Computed values

PBEsol run on CdAlF5 [Immm] finished: mean electron effective mass = 0.54 m_e
PBEsol run on TiMoMgC [P63mc] finished: volume = 14 Å³/atom
HSE06 run on Mg3Ag4Al [I4/mmm] finished: formation energy = -0.2 eV/atom
HSE06 run on FeBr3 (ferric bromide) [R-3], at 2 GPa finished: calculated smallest direct gap = 2.285 eV, largest spin moment on one atom = 4.075 μB; vs measured: FeBr3 (R-3) at ambient pressure: ordered moment = 4.9 μB (single crystal, for Fe, 4.8 K, single-crystal neutron diffraction)